compound, space group, system, method, result, experimental value
Fe-Ni compound Fe7Ni, Im-3m, transition: Curie, PBE linear response, linear-response Curie–Weiss temperature ΘCW 1230 K; energy width of the spin-wave dispersion from a linear-response (LR) calculation 569 meV, -
imiterite (Ag2HgS2), P2_1/c, -, r²SCAN, cell volume per atom 20.8 Å3/atom, volume 20.34 Å³/atom (diffraction)
potassium sodium oxide KNaO, C2/c, -, GGA-PBE, ΔEf -1.07 eV atom⁻¹, -
Al2O7PbSb2, R32, -, r²SCAN, cell volume per atom 16.3 Å3/atom, -
TlFe2O5, P-1, -, r2SCAN+U, volumetric mass density 7.16 g/cm³; ΔE vs. competing phases 116 meV atom⁻¹, -
Fe-Co compound FeCo3, P4/mmm, -, r²SCAN, cell volume per atom 11.2 Å3/atom, -
Ba2Cl4O4, Pmn2_1, -, r²SCAN, ΔEf -1.75 eV atom⁻¹, -
potassium thorium fluoride K2ThF6, P-62m, -, HSE06, calculated electronic band gap 8.92 eV, -
Ba-Mg-Bi compound BaMg2Bi2, P-3m1, -, HSEsol, calculated minimum direct energy gap 1.14 eV; calculated Eg^SOC 0.50 eV; volumetric mass density 6.03 g/cm³; ΔE vs. competing phases -97 meV atom⁻¹, "density 5.95 g/cm³ (Al2CaSi2 type, X-ray density)"
rhenium dioxide, P2_1/c, -, r²SCAN, cell volume per atom 10.5 Å3/atom, ReO2 (Pbcn): volume 10.41 Å³/atom (diffraction)
cesium lead tantalum oxide CsPbTaO4, Cm, -, DD-r2SCANH with spin-orbit coupling, offset of the lowest direct gap above the band gap computed with DD-r²SCANH 0.03 eV, -
B2C3Lu3, Cmcm, -, r²SCAN, net magnetization 0.00 μB/atom, -
lanthanum bismuth copper sulfide LaBiCu2S4, P2_1, -, HSE06, calculated electronic band gap 2.02 eV, -
CaBeSiO4, I-4, -, HSE06, calculated minimum direct energy gap 7.24 eV; volumetric mass density 2.80 g/cm³, -
BaGe2S5, Cm, -, r²SCAN, volumetric mass density 3.68 g/cm³; ΔE vs. competing phases 40 meV atom⁻¹; cohesive energy 4.03 eV atom⁻¹, "BaGe2S5 (cubic, Fd-3m): density 3.55 g/cm³ (calculated from X-ray cell)"
BCu2H3S4, Cm, -, HSEsol, calculated minimum direct energy gap 3.15 eV; volumetric mass density 3.38 g/cm³; ΔE vs. competing phases 27 meV atom⁻¹, -